Computed values

r2SCAN meta-GGA run on Si2CGe [Fmm2, no. 42] finished: lowest optical phonon at the zone centre (negative if imaginary) = 162.3 cm⁻¹
PBEsol0+SOC run on LiSc2NbO6 [R3, no. 146], +1.5% equibiaxial strain in (0001) finished: theoretical smallest direct gap = 6.244 eV, energy relative to the unstrained cell = 5.286 meV/atom, mean in-plane stress, positive in tension = 4.949 GPa
BLYP run on SrZrP2O8 [P-3, no. 147] finished: volume = 15.0 Å³ per atom
HSE06 hybrid DFT run on BaMgAu2 [R-3m, no. 166] finished: lowest optical phonon at the zone centre (negative if imaginary) = 63.99 cm⁻¹
vdW-DF run on Ca4Si2Se7S [Pm, no. 6], +0.8% equibiaxial strain in (100) finished: volume = 27.4 Å³ per atom
PET-OMat-S (machine-learned potential) run on MoCo2B4 [Immm, no. 71] finished: volume = 8.2 Å³ per atom; vs expt.: volume = 8.34 Å³/atom (diffraction)
DFT (PBEsol) run on TiGeO4 [I-4m2, no. 119] (remark: without LO-TO splitting) finished: highest zone-center phonon = 743 cm⁻¹
HSE06 hybrid DFT run on HgZnSn2As4 [I-4, no. 82] finished: volume = 26.9 Å³ per atom
DFT (PBEsol) run on SrLaCo2N2 [P-4m2, no. 115] (remark: without LO-TO splitting) finished: highest zone-center phonon = 799 cm⁻¹
r²SCAN+rVV10 run on Zr2S2SeTe [P3m1, no. 156] finished: volume = 25.5 Å³ per atom
EAM (force field) run on MoAl [P4/mmm, no. 123] (remark: without LO-TO splitting) finished: highest zone-center phonon = 281 cm⁻¹
HISS run on Ti3C2 [R3m] finished: theoretical band gap = 0.00 eV